PET-MAD-S 1.6+D3(BJ) (machine-learned potential) gives WMoSe$_{4}$ (P$\bar{6}$m2, #187) ((0001) biaxial strain, ε$_{∥}$ = +2%, ε$_{⊥}$ = 0) an energy relative to the unstrained cell of 10.34 meV/atom and a mean in-plane stress, positive in tension of 3.853 GPa.
GFN1-xTB (tight binding) gives NbWS$_{2}$Se$_{2}$ (P$\bar{6}$m2, #187) a lowest optical phonon at the zone centre (negative if imaginary) of 14.79 cm⁻¹.
PBE gives MgCdZn$_{2}$S$_{4}$ (P3m1, #156) (uniaxial [11$\bar{2}$0] strain of +0.75%) a lattice constant a of 3.970 Å, a lattice constant c of 13.04 Å, a density of 3.672 g/cm³, a mean distance to the nearest neighbour of 2.397 Å, a shortest distance from Zn to its first shell of neighbours of 2.348 Å and a longest distance from Zn to its first shell of neighbours of 2.414 Å.
AM05 gives CoSi2 (Fm-3m) (on the lattice of RuSi2) a net magnetic moment of 0.00 μB per atom.
r2SCAN gives cubic aluminum fluoride ((111) biaxial strain, ε$_{∥}$ = +1.5%, ε$_{⊥}$ = 0) a theoretical band gap of 8.32 eV. In experiments on unstrained AlF3 (R-3c), the band gap is 11.0 eV (approximate value).
PBE gives HfZr$_{3}$O$_{8}$ (Amm2, #38) (-4.5% axial strain along [001] at fixed cross-section) a mean distance to the nearest neighbour of 2.089 Å, a shortest distance from Hf to its first shell of neighbours of 2.081 Å and a longest distance from Hf to its first shell of neighbours of 2.082 Å.
GW (G0W0 from PBE) predicts that 1T-hafnium disulfide ((0001) plane strained biaxially by -1.5%) has a theoretical smallest direct gap of 2.687 eV.
PBEsol gives Cd$_{2}$HfTiO$_{6}$ (R3, #146) ((0001) plane strained biaxially by +2%) a strain normal to the (0001) plane of -2.224 %.
PBE predicts that rubidium tin bromide (RbSnBr$_{3}$) (Pm$\bar{3}$m, #221) has a volume of 40.6 Å³ per atom.
SevenNet-0 (machine-learned potential) predicts that Sr$_{2}$TiNbS$_{6}$ (P4/mmm, #123) has a volume of 21.9 Å³ per atom.
PBE gives ScTaInC (P3m1, #156) (P3m1 site ordering, fraction of unlike pairs = 17%) (remark: doubtful: it includes the strain energy of another functional's geometry) an energy relative to the P-6m2 order of 38.01 meV/atom.
PET-OMAD-S+D3(BJ) (machine-learned potential) predicts that Zn2PCl (P3m1) has a bulk modulus of 46 GPa.
MACE-MPA-0 (machine-learned potential) gives Mg$_{3}$CdZn$_{2}$Se$_{6}$ (P3m1, #156) a formation energy of -0.96 eV per atom.
PBE predicts that MnGa2Ge (P42/mnm) has a formation energy of -0.13 eV per atom.
PET-OMat-S (machine-learned potential) predicts that Pd$_{6}$MoSi$_{6}$ (P6/mmm, #191) has a formation energy of -0.26 eV per atom.
PBEsol gives ZrTiN2 (P4/mmm) (remark: without LO-TO splitting) a highest zone-center phonon frequency of 587 cm⁻¹.
PBE gives La$_{2}$FeBiO$_{6}$ (R$\bar{3}$, #148) (remark: not the ground state) a shear modulus (Hill average) of 39.08 GPa, a Young's modulus (Hill average) of 104.1 GPa, an elastic constant C11 of 213.3 GPa, an elastic constant C12 of 100.0 GPa, an elastic constant C13 of 47.89 GPa and an elastic constant C33 of 143.7 GPa.
PET-OMat-S (machine-learned potential) predicts that rock-salt cadmium sulfide has a volume of 20.8 Å³ per atom. In the lab, CdS (F-43m) shows a volume of 24.81 Å³/atom (diffraction).
PBE+D3(BJ) predicts that LiYZn$_{6}$P$_{5}$ (I4mm, #107) (under 1.5 GPa) has a lattice constant a of 3.780 Å, a lattice constant c of 30.53 Å, a density of 4.894 g/cm³, a mean distance to the nearest neighbour of 2.511 Å, a shortest distance from P to its first shell of neighbours of 2.360 Å and a longest distance from P to its first shell of neighbours of 2.553 Å.
PW91 predicts that SiGeO4 (P21) (+1.5% biaxial strain in the (001) plane) (remark: doubtful) has a hole mass (harmonic mean over directions) of 3.008 m_e.
PBE+D3(BJ) predicts that Mo$_{3}$SnS$_{4}$Se$_{4}$ (Pmm2, #25) ((010) plane strained biaxially by -2.25%) has a mean in-plane stress, positive in tension of -3.585 GPa.
MACE-MPA-0 (machine-learned potential) gives nickel diarsenide (NiAs$_{2}$) (Fm$\bar{3}$m, #225) a formation energy of -0.07 eV per atom.
PBEsol predicts that Sc$_{2}$YAl$_{2}$N$_{5}$ (R$\bar{3}$m, #166) has a mean electron effective mass of 0.29 electron masses.
MACE-MPA-0 (machine-learned potential) gives ScBi$_{2}$AlO$_{6}$ (Imm2, #44) a lowest optical phonon at the zone centre (negative if imaginary) of -63.92 cm⁻¹.